First-principles data

Ti2Si3 (P63/mmc); r2SCAN meta-GGA; near-Fermi-level density of states (DOS, window half-width ≈ 0.2 eV): 0.430 states/eV per atom
elpasolite Cs2NaInF6; HSE06 hybrid DFT; average volume per atom: 18.1 Å³ per atom [lab value: volume 17.65 Å³/atom (diffraction)]
Mg2HgZnTe4 (Pmm2); N12 (remark: without LO-TO splitting); highest-frequency Γ mode without LO–TO splitting: 255 cm-1
BaAu3Ga (I4mm); r2SCAN+SOC; calculated band-gap energy: 0.00 eV